When Zn₂PN₃ in Cmc2₁, No. 36 (biaxially strained by +2% in the (010) plane) is calculated with HSE06 hybrid DFT, the theoretical direct gap Eg,dir is 4.763 eV.

We ran r2SCAN meta-GGA on InRhPtHf in F4̄3m, No. 216 and found that its density of states N(E) averaged over approximately EF ± 0.2 eV is 0.530 states/eV per atom, its mean magnitude of the group velocity on the Fermi surface is 5.568 10⁵ m/s, its direction-averaged Drude plasma frequency is 5.176 eV and its ρ × λ (directional average) is 11.02 10⁻¹⁶ Ω m².

We ran HSE06 hybrid DFT on Ga₂Li₂ScCa in P3̄m1, No. 164 (biaxially strained by +1.5% in the (0001) plane) and found that its average volume per atom is 21.5 Å^3/atom.

We ran DFT (PBEsol) on TaRhNi2 in P4/mmm and found that its theoretical E_gap is 0.00 eV.

When InMg₃Pt₂ in Pn3̄m, No. 224 is calculated with PET-OMat-S (machine-learned potential), the average volume per atom is 21.2 Å^3/atom.

When Pt₂Zr₂Ca in I4/mmm, No. 139 is calculated with PET-OMAD-S (machine-learned potential), the G_Hill is 32.51 GPa, the polycrystalline Young's modulus (Hill) is 88.86 GPa, the second-order elastic constant C11 is 176.2 GPa, the second-order elastic constant C12 is 67.38 GPa, the second-order elastic constant C13 is 90.25 GPa and the second-order elastic constant C33 is 150.7 GPa.

Measurements on unstrained WCuO4 (P-1) find a volume of 11.02 Å³/atom (diffraction). We ran r2SCAN meta-GGA on monoclinic wolframite-type WCuO₄ in P2/c, No. 13 (biaxially strained by +3% in the (010) plane) (remark: not the ground state) and found that its average volume per atom is 11.3 Å^3/atom.

We ran PET-MAD-S 1.6+D3(BJ) (machine-learned potential) on ordered Ga₀.₈₇₅Al₀.₁₂₅S in P3m1, No. 156 (uniaxial [112̄0] strain of +0.5%) and found that its ΔE vs. the undeformed cell is 0.195 meV/atom and its uniaxial tensile stress (negative in compression) is 0.564 GPa.

We ran vdW-DF2 on Pb₃CdS₂Se₂ in Pmm2, No. 25 (remark: doubtful: the gap is so narrow that the bands may be inverted) and found that its hole effective mass (harmonic mean over directions) is 0.172 m_0.

When Cd₂ZnMg₂O₅ in Imm2, No. 44 is calculated with MS-PBEl, the formation enthalpy is -1.65 eV/atom.

When AuSrAs in P6₃/mmc, No. 194 is calculated with DFT (PBEsol), the second-order elastic constant C44 is 29.19 GPa, the ν_VRH is 0.258, the speed of sound (longitudinal, polycrystalline) is 3.715 km s⁻¹, the shear sound speed (polycrystalline) is 2.121 km s⁻¹ and the θD from elastic constants is 242.9 K.

When FeSe2 (Pnnm) is measured, the volume is 16.52 Å³/atom (198 K, diffraction). We ran PET-OMAD-S (machine-learned potential) on marcasite-type FeSe2 in Pnnm and found that its average volume per atom is 15.9 Å^3/atom.

When Sc₂MgC in R3̄m, No. 166 is calculated with HSE06 hybrid DFT, the lowest ω_opt(Γ) (< 0 if imaginary) is 98.11 1/cm.

When Ru₂SrS₄O₂ in C2, No. 5 (biaxially strained by -1% in the (001) plane) is calculated with r2SCAN meta-GGA, the density of states N(E) averaged over approximately EF ± 0.2 eV is 0.508 states/eV per atom, the ΔE vs. the undeformed cell is 2.049 meV/atom and the mean in-plane stress (negative in compression) is -1.684 GPa.

When VNbO₅ in P4/nmm, No. 129 (at p = 6 GPa) is calculated with PBEsol+U, the average volume per atom is 12.7 Å^3/atom.

Experimentally, PtS2 (P-3m1) has a highest zone-centre phonon of 343 cm⁻¹ (film, Raman). We ran MACE-MPA-0+D3(BJ) (machine-learned potential) on 1T-PtS₂ in P3̄m1, No. 164 (sheared by +3.38% between the [11̄00] and [0001] axes) (remark: without LO-TO splitting) and found that its top zone-centre optical mode is 327 1/cm.